Simulation summary

## cubic europium difluoride
vdW-DF-cx results
compression modulus: 72 GPa
experiment: bulk modulus 64.4 GPa (fluorite, 300 K, adiabatic, ultrasonic pulse)

## ErPdBi (F-43m)
revTPSS results
compression modulus: 91 GPa

## galena (PbS) (Fm-3m)
r²SCAN+D3 results
compression modulus: 60 GPa
experiment: bulk modulus 52 GPa

## body-centered cubic potassium metal
optB88-vdW results
compression modulus: 4 GPa
experiment: bulk modulus 3.2 GPa (experimental value quoted from Kittel's table)

## rhodochrosite (manganese(II) carbonate)
revPBE results
compression modulus: 85 GPa
experiment: bulk modulus 107 GPa

## hcp Ru (P63/mmc)
rVV10 results
compression modulus: 296 GPa
experiment: bulk modulus 320.8 GPa (hcp)

## bixbyite lutetia
optB88-vdW results
compression modulus: 156 GPa
experiment: bulk modulus 139 GPa (293 K)

## rock-salt SrO (Fm-3m)
rVV10 results
compression modulus: 90 GPa
experiment: bulk modulus 91.2 GPa (adiabatic)

## ammonium chloride phase III
PBEsol results
compression modulus: 28 GPa
experiment: NH4Cl (solid, Pm-3m): bulk modulus 18.5 GPa (single crystal, 290 K, single-crystal elastic constants)

## half-Heusler hafnium nickel tin (F$\bar{4}$3m)
BLYP results
compression modulus: 112 GPa

## Pb (Fm-3m)
SCAN results
compression modulus: 46 GPa
experiment: bulk modulus 41 GPa (approximate)

## V$_6$BaO$_{11}$ (P6$_3$/mmc)
r²SCAN+D4 results
compression modulus: 205 GPa

## rocksalt lithium hydride
HSE06 results
compression modulus: 38 GPa
experiment: bulk modulus 34.24 GPa (B1 (NaCl type))

## stibnite antimony sulfide (Pnma)
SCAN results
compression modulus: 28 GPa
experiment: bulk modulus 27.2 GPa (300 K, synchrotron powder XRD)

## C16 NiZr$_2$
rVV10 results
compression modulus: 121 GPa
experiment: bulk modulus 119 GPa (CuAl2 type (C16), extrapolated to 0 K)

## YAlO3 (Pnma)
PBEsol results
compression modulus: 203 GPa
experiment: bulk modulus 200.4 GPa